Calculated properties

r2SCAN gives BiPt2O4 (No. 88) a rigidity modulus of 50 GPa and a Young's modulus of elasticity of 136 GPa.
r2SCAN+U predicts that Lu2VO5 (No. 63) has a maximum atomic magnetic moment μ_max of 0.67 Bohr magnetons, a magnetisation μ_0M of 0.00 T and an energy gain of the FM state over the most stable alternative spin configuration of -30 meV per magnetic atom.
PBEsol gives CaCO3 (P21/c) a magnetic moment per atom of 0.00 Bohr magnetons per atom.
HSE06 predicts that AuHfTiO5 (No. 2) has a magnetic moment per atom of 0.00 Bohr magnetons per atom.
r2SCAN gives Be2AlO2N (No. 36) a density ρ of 3.15 g/cc, a formation energy ΔE_cp relative to the most competing phases of 99 meV per atom and an atomization energy per atom of 6.04 eV/atom.
r2SCAN gives BaLa5Ir3 (No. 11) a density ρ of 7.74 g/cc, a formation energy ΔE_cp relative to the most competing phases of 91 meV per atom, an atomization energy per atom of 5.34 eV/atom and a DOS(E_F) of 0.75 per eV per atom.
r2SCAN+U gives Ga2SnVO6 (No. 146) a B_0 of 204 GPa.
r2SCAN predicts that MnTh2N3(013) surface (No. 71) has a surface energy per unit area of 1.28 J m-2.
r2SCAN+rVV10 gives AuSn2SiAs3 (No. 7) an E_form of -0.07 eV/atom.
HSE06 predicts that NdNiSb (F-43m) (remark: 4f levels left out) has a computed VBM–CBM gap of 0.53 eV.
r2SCAN predicts that Fe3Al2B2 (Cmmm) has a rigidity modulus of 123 GPa and a Young's modulus of elasticity of 299 GPa.
r2SCAN predicts that Cr4TcMn5H10 (No. 83) has a volume of 7.8 Å³ per atom.
r2SCAN predicts that BaZnGe (No. 194) has a volume of 27.6 Å³ per atom. As measured, it has a volume of 27.68 Å³/atom (diffraction).
r2SCAN gives TaSiN3 (C2/c) a volume of 10.7 Å³ per atom.
r2SCAN gives Co3Cu5 (P4/mmm) a rigidity modulus of 73 GPa and a Young's modulus of elasticity of 192 GPa.
r2SCAN+rVV10 gives CrPoAt (No. 11) a rigidity modulus of 13 GPa and a Young's modulus of elasticity of 33 GPa.
r2SCAN predicts that Cu4Si3 (No. 38) has an E_form of 0.00 eV/atom.
r2SCAN gives Mn2Pd6B (No. 123) a volume of 14.4 Å³ per atom.
r2SCAN predicts that BeAl2O4 (beryllium aluminate) (No. 227) has an E_form of -3.18 eV/atom. Experiment gives BeAl2O4 (Pnma) a formation enthalpy of -2280 kJ/mol (298 K).
spin-polarised G0W0 from r2SCAN predicts that CuSiO3 (copper metasilicate) (No. 62) (start: r²SCAN) has an energy separation from the CBM up to the lowest empty d state in one-shot GW on r2SCAN of 0.00 eV.
HSE06 gives TaO2F (tantalum dioxyfluoride) (No. 152) a computed VBM–CBM gap of 4.69 eV. As measured, TaO2F (perovskite-type with empty A site, Pm-3m) has a band gap of 4.1 eV (powder, diffuse reflectance).
r2SCAN gives La2MgSnO6 (P21/c) a volume of 13.0 Å³ per atom.
r2SCAN gives LiScP8 (P-1) a rigidity modulus of 35 GPa and a Young's modulus of elasticity of 88 GPa.
r2SCAN+U predicts that CsCuZnF6 (Cm) has a maximum atomic magnetic moment μ_max of 1.19 Bohr magnetons, a magnetisation μ_0M of 0.00 T and an energy gain of the FM state over the most stable alternative spin configuration of -51 meV per magnetic atom.
r2SCAN+U predicts that Zn3NiFe8O16 (No. 5) has a maximum atomic magnetic moment μ_max of 4.01 Bohr magnetons, a magnetisation μ_0M of 0.00 T and an energy gain of the FM state over the most stable alternative spin configuration of -23 meV per magnetic atom.
r2SCAN predicts that Sr2Ga2Te5 (No. 33) has a magnetic moment per atom of 0.00 Bohr magnetons per atom.
r2SCAN+rVV10 predicts that Bi2GeSe5 (No. 14) has a density ρ of 6.18 g/cc, a formation energy ΔE_cp relative to the most competing phases of 8 meV per atom and an atomization energy per atom of 3.21 eV/atom.
r2SCAN gives Ti5Si2O (No. 12) a density ρ of 4.61 g/cc, a formation energy ΔE_cp relative to the most competing phases of 62 meV per atom, an atomization energy per atom of 5.66 eV/atom and a DOS(E_F) of 0.56 per eV per atom.
r2SCAN+rVV10 gives InGaS (P-3m1) a computed VBM–CBM gap of 0.00 eV.
r2SCANh gives LiGaS2 (lithium thiogallate) (No. 29) a magnetic moment per atom of 0.00 Bohr magnetons per atom.
r2SCAN+rVV10 predicts that RbPbCl3 (rubidium lead trichloride) (No. 107) has a formation energy ΔE_cp relative to the most competing phases of 156 meV per atom.
r2SCAN predicts that LaMgNiN3 (No. 8) has an E_form of -0.55 eV/atom.